First-principles data

According to r2SCAN+SOC, Na2Hg2GeSn in P-6m2 has a density of states within about 0.2 eV of the Fermi level of 0.296 states/eV per atom.

According to EAM (force field), μ-Ta$_7$Ni$_6$ has a lowest optical phonon at the zone centre (negative if imaginary) of 31.93 cm⁻¹.

At the CHGNet 0.3.0 (machine-learned potential) level, MgBe$_2$Zn$_2$S$_5$ in R3m (R3m order with 30% unlike pairs) shows an energy relative to the R3m order with 20% unlike pairs of -2.810 meV/atom.

According to SevenNet-0 (machine-learned potential), Mg$_4$Zr$_4$CuPd$_7$ in Cm (remark: without LO-TO splitting) has a top optical phonon of 281 cm⁻¹.

According to HSE06 hybrid DFT, Ruddlesden-Popper Ba$_2$ZrO$_4$ (+3% uniaxial strain along [001], other dimensions held) has an onset of strong absorption (10 per μm) of 5.656 eV, a reflectance at 589 nm of 10.57 %, a refractive index at 589 nm of 1.964, an extinction coefficient at 589 nm of 0.000, a refractive index at 193 nm of 2.633 and an extinction coefficient at 193 nm of 0.657.

At the DFT (PBEsol) level, BaZnBiSb in I4/mmm shows a theoretical band gap of 0.00 eV.

At the PBE0 level, GaNaTe2 in P-4m2 ((001)-plane biaxial strain: -0.5%) shows a theoretical smallest direct gap of 1.879 eV and a median energy of the optical transitions of 5.982 eV.

At the DFT (PBEsol) level, Mo$_3$Fe in Pm$\bar{3}$n shows a lowest optical phonon at the zone centre (negative if imaginary) of 140.7 cm⁻¹.

At the mBEEF level, Co$_7$Ag in Fmm2 shows a density of states within about 0.2 eV of the Fermi level of 0.682 states/eV per atom, a spin polarisation near the Fermi level of -62.80 % and a largest spin moment on one atom of 1.863 μB.

At the SevenNet-0 (machine-learned potential) level, VCo$_5$Cu$_2$ in I4/mmm (remark: without LO-TO splitting) shows a top optical phonon of 233 cm⁻¹.

According to PET-OMat-S (machine-learned potential), ordered Hf$_3$Al$_{0.5}$Ga$_{0.5}$N in Amm2 has a volume of 16.6 Å³ per atom.

When GaAsO4 (P3121) is measured, the volume is 13.61 Å³/atom (173 K, diffraction). At the r2SCAN meta-GGA level, GaAsO$_4$ in C222$_1$ shows a volume of 14.8 Å³ per atom.

Measurements on Li2HfF6 (P-31m) at ambient pressure find a volume of 11.06 Å³/atom (293 K, diffraction). According to r2SCAN+SOC, Li2HfF6 in P-31m (at 6 GPa) has a volume of 10.1 Å³ per atom.

As measured, SrTiO3 (Pm-3m) has an electron mass of 1.8 mₑ (roughly, a density-of-states mass, at light doping, below 9 K, from the electronic specific heat, on Nb-doped single crystals). According to r2SCAN meta-GGA, SrTiO$_3$ in Imma has a mean electron mass of 0.62 electron masses.

According to DFT (PBEsol), ordered In$_{1.5}$Al$_{1.5}$NAs$_2$ in P3m1 has a density of states within about 0.4 eV of the Fermi level of 0.118 states/eV per atom.

At the SevenNet-l3i5 (machine-learned potential) level, TaMnRh$_2$ in P4/mmm (remark: doubtful: it relaxed to a cell whose proportions differ from the given one's by over 8%) shows an energy of formation of -0.37 eV per atom.

At the r2SCAN-L level, MnCr$_2$GeS$_6$ in R3 (R3 order with 25% unlike pairs) (remark: doubtful: it includes the strain energy of another functional's geometry) shows an energy relative to the R3 order with 100% unlike pairs of -6.923 meV/atom.

At the rev-vdW-DF2 level, Zr2WMoS8 in Pmm2 shows a density of states within about 0.4 eV of the Fermi level of 0.584 states/eV per atom.

At the SOGGA level, Sc$_2$Ni$_2$Zn in Immm (at 6 GPa) shows a theoretical band gap of 0.00 eV.

At the DFT-LDA level, WTiCSi in R3m shows a density of states within about 0.2 eV of the Fermi level of 0.736 states/eV per atom and a mean Fermi velocity of 3.709 10⁵ m/s.

At the DFT (PBEsol) level, In$_2$CuMnS$_4$ in Amm2 shows a net moment of 0.52 μB per atom.

According to r2SCAN meta-GGA, TiRu$_5$Al$_4$ in P4/mmm (at 5 GPa) has a lattice constant a of 2.988 Å, a lattice constant c of 14.83 Å, a density of 8.291 g/cm³, a mean distance to the nearest neighbour of 2.577 Å, a shortest distance from Ti to its first shell of neighbours of 2.601 Å and a longest distance from Ti to its first shell of neighbours of 2.601 Å.

At the HSE12s level, cubic LaCuO$_3$ (at 8 GPa) shows a theoretical band gap of 0.00 eV.

At the r2SCAN meta-GGA level, Os$_4$Rh$_5$ in I4/mmm shows a density of states within about 0.2 eV of the Fermi level of 0.785 states/eV per atom, a shear modulus (Hill average) of 203.7 GPa, a Young's modulus (Hill average) of 507.7 GPa, an elastic constant C11 of 621.0 GPa, an elastic constant C12 of 148.9 GPa and an elastic constant C13 of 230.4 GPa.

At the DFT (PBEsol) level, PdSi in C2/m shows a density of states within about 0.2 eV of the Fermi level of 0.266 states/eV per atom, a shear modulus (Hill average) of 47.62 GPa, a Young's modulus (Hill average) of 130.4 GPa, a Poisson's ratio (Hill average) of 0.369, a longitudinal speed of sound in a polycrystal of 5.545 km/s and a transverse speed of sound in a polycrystal of 2.525 km/s.

According to vdW-DF2, CF$_4$ in C2/c (at 8 GPa) has a lowest optical phonon at the zone centre (negative if imaginary) of 97.42 cm⁻¹.

At the r2SCAN meta-GGA level, TiNi$_7$ in P$\bar{6}$m2 (remark: doubtful) shows a lowest optical phonon at the zone centre (negative if imaginary) of 135.2 cm⁻¹.

At the MACE-MPA-0 (machine-learned potential) level, Ba2IrPtSe6 in Fm-3m shows an energy of formation of -0.67 eV per atom.

According to HSE06 hybrid DFT, UNi$_2$In in Fm$\bar{3}$m has a density of states within about 0.2 eV of the Fermi level of 0.923 states/eV per atom and a mean Fermi velocity of 2.555 10⁵ m/s.

At the DFT (PBEsol) level, CaCu$_4$Sb$_2$ in P4$_2$/mnm shows an energy of formation of -0.23 eV per atom.

According to HSE06 hybrid DFT, Li$_2$CaPH in Cmcm (on the lattice of Li2SrPH) has a theoretical band gap of 1.84 eV.

At the HSE12s level, Pd$_2$AuAl in P4/mmm shows a theoretical band gap of 0.00 eV.